{"compound": "rock salt MgS", "space_group": "Fm-3m, No. 225", "method": "PET-OMAD-S (machine-learned potential)", "vL (polycrystal) [km/s]": 7.293, "polycrystalline transverse sound velocity [km/s]": 4.479, "θD^el [K]": 568.5}
{"compound": "TiSiO4", "space_group": "Cmmm", "system": "-1.5% biaxial strain in the (001) plane", "method": "PBEsol", "calculated E_gap [eV]": 1.05}
{"compound": "monoclinic YSc2AlN4", "space_group": "C2/m, No. 12", "method": "PBEsol", "formation energy from the elements [eV atom⁻¹]": -1.70}
{"compound": "willemite-II Si3N4", "system": "ε_biax = -4.5% in the (110) plane, all other strains zero", "method": "GFN1-xTB (tight binding)", "electron effective mass [m0]": 0.68, "experiment": "Si3N4 (amorphous): electron mass = 0.5 m_e (film, approximate value)"}
{"compound": "orthorhombic NbTi3Si4", "space_group": "Pmmm, No. 47", "system": "under biaxial strain of +2.4% in the (001) plane", "method": "PET-OMat-S (machine-learned potential)", "E_strained − E_unstrained [meV atom⁻¹]": 8.605, "mean in-plane stress σ∥ (positive = tensile) [GPa]": 3.324}
{"compound": "SnFCl", "space_group": "P4/nmm", "method": "r2SCAN", "calculated E_gap [eV]": 2.69}
{"compound": "MnZnOS", "space_group": "P3m1", "system": "-1.5% uniaxial strain along [0001]", "method": "SevenNet-l3i5 (machine-learned potential)", "E_strained − E_unstrained [meV atom⁻¹]": 0.760, "σ (uniaxial, tension positive) [GPa]": -0.948}
{"compound": "trigonal CdZn5S6", "space_group": "P3m1, No. 156", "system": "ε_biax = +3% in the (0001) plane, all other strains zero", "method": "Stillinger-Weber (force field)", "E_strained − E_unstrained [meV atom⁻¹]": 21.28, "mean in-plane stress σ∥ (positive = tensile) [GPa]": 5.445}
{"compound": "Ag2ZnSnTe4", "space_group": "I-42m", "system": "-4.5% uniaxial strain along [001]", "method": "MACE-MPA-0 (machine-learned potential)", "E_strained − E_unstrained [meV atom⁻¹]": 3.964, "σ (uniaxial, tension positive) [GPa]": -0.794}
{"compound": "monoclinic Pb4SnTe5", "space_group": "C2/m, No. 12", "system": "under biaxial strain of -0.5% in the (100) plane", "method": "PBEsol", "longest Sn–neighbour distance in the first coordination sphere [Å]": 3.156, "strain perpendicular to the (100) plane [%]": 0.469}
{"compound": "BiSBr", "system": "two-dimensional crystal, under an in-plane biaxial strain of +0.75%", "method": "PBE", "calculated minimum vertical band gap [eV]": 1.858}
{"compound": "tetragonal TaRu", "system": "under biaxial strain of +1% in the (001) plane", "method": "PBE", "calculated E_gap [eV]": 0.00}
{"compound": "10H-SiC", "space_group": "P3m1, No. 156", "system": "ε_[0001] = -1%, uniaxial", "method": "PBEsol", "V/N [A^3/atom]": 10.2, "experiment": "unstrained SiC (P3m1): volume = 10.34 Å³/atom (diffraction)"}
{"compound": "Ag3CuNi2Sn2", "space_group": "Pm", "system": "-1% uniaxial strain along [001]", "method": "r2SCAN", "longest Cu–neighbour distance in the first coordination sphere [Å]": 2.904, "average lateral strain [%]": 0.411}
{"compound": "monoclinic Pt2SSe2Te", "space_group": "Pm, No. 6", "system": "under biaxial strain of -3.6% in the (100) plane", "method": "PBE+D3(BJ)", "V/N [A^3/atom]": 20.2}
{"compound": "monoclinic TaNbAsN", "space_group": "Pc, No. 7", "method": "PBE", "V/N [A^3/atom]": 16.6}
{"compound": "CdBe4Se5", "space_group": "I-4m2", "method": "PET-OMat-S (machine-learned potential)", "polycrystalline shear modulus in the Voigt-Reuss-Hill approximation [GPa]": 38.79, "Hill-averaged Young's modulus [GPa]": 97.19, "single-crystal elastic constant C11 [GPa]": 123.8, "single-crystal elastic constant C12 [GPa]": 22.35, "single-crystal elastic constant C13 [GPa]": 46.49, "single-crystal elastic constant C33 [GPa]": 112.3}
{"compound": "monoclinic CdNiCl4", "space_group": "C2/m, No. 12", "system": "+2.4% uniaxial deformation along [010], cell otherwise fixed", "method": "LDA", "calculated E_gap [eV]": 0.74}
{"compound": "rhombohedral Y3Pd4", "space_group": "R-3, No. 148", "system": "at 2 gigapascals", "method": "LDA", "calculated E_gap [eV]": 0.00}
{"compound": "Mn2FeCo", "space_group": "Immm", "method": "MEAM (force field)", "V/N [A^3/atom]": 11.8}
{"compound": "CaTi4O8", "space_group": "R-3m", "method": "PBE", "D(E) averaged from about 0.4 eV below to about 0.4 eV above EF [states/eV per atom]": 0.475}
{"compound": "rhombohedral RbO3Cl", "space_group": "R3m, No. 160", "method": "PBE", "calculated minimum vertical band gap [eV]": 5.351}
{"compound": "FeAl", "space_group": "Pm-3m", "system": "-0.8% biaxial strain in the (001) plane", "method": "PBE", "D(E) averaged from about 0.2 eV below to about 0.2 eV above EF [states/eV per atom]": 1.103, "Fermi-surface average of vF [10⁵ m/s]": 3.090, "spin polarization P close to the Fermi level [%]": -74.88, "max. atomic spin moment ms [μB]": 0.745, "E_strained − E_unstrained [meV atom⁻¹]": 1.323, "mean in-plane stress σ∥ (positive = tensile) [GPa]": -2.095, "experiment": "unstrained FeAl (Pm-3m): ordered moment = 0 μB (for Fe)"}
{"compound": "CsCl-type LuHg", "space_group": "Pm-3m", "method": "PBE", "bulk modulus K [GPa]": 71}
{"compound": "Ga2SeS", "system": "two-dimensional crystal, under an in-plane biaxial strain of -1%", "method": "PBEsol", "remark": "without LO-TO splitting", "maximum zone-center phonon frequency (no LO-TO splitting) [cm-1]": 354}
{"compound": "HgCdSeTe", "space_group": "P3m1", "method": "PBEsol", "remark": "without LO-TO splitting", "maximum zone-center phonon frequency (no LO-TO splitting) [cm-1]": 162}
{"compound": "GaAlN2", "space_group": "Pmn21", "system": "-3% biaxial strain in the (100) plane", "method": "PBE0@PBE", "calculated minimum vertical band gap [eV]": 5.240}
{"compound": "diamond cubic Si", "space_group": "Fd-3m, No. 227", "method": "GFN1-xTB (tight binding)", "remark": "without LO-TO splitting", "maximum zone-center phonon frequency (no LO-TO splitting) [cm-1]": 440, "experiment": "highest zone-centre phonon = 520 cm⁻¹ (Raman scattering)"}
{"compound": "TiTaRu2", "space_group": "P4/mmm", "system": "-1% biaxial strain in the (001) plane", "method": "r2SCAN", "strain perpendicular to the (001) plane [%]": 1.223}
{"compound": "WVSe2Te2", "system": "two-dimensional crystal, in the WMoSe2Te2 lattice", "method": "PBE", "remark": "doubtful", "work function φ [eV]": 4.68}
{"compound": "rhombohedral InAlO3", "space_group": "R-3, No. 148", "method": "LDA", "calculated minimum vertical band gap [eV]": 2.817}
{"compound": "trigonal Al4Se3S", "space_group": "P3m1, No. 156", "method": "r2SCAN", "calculated E_gap [eV]": 1.55}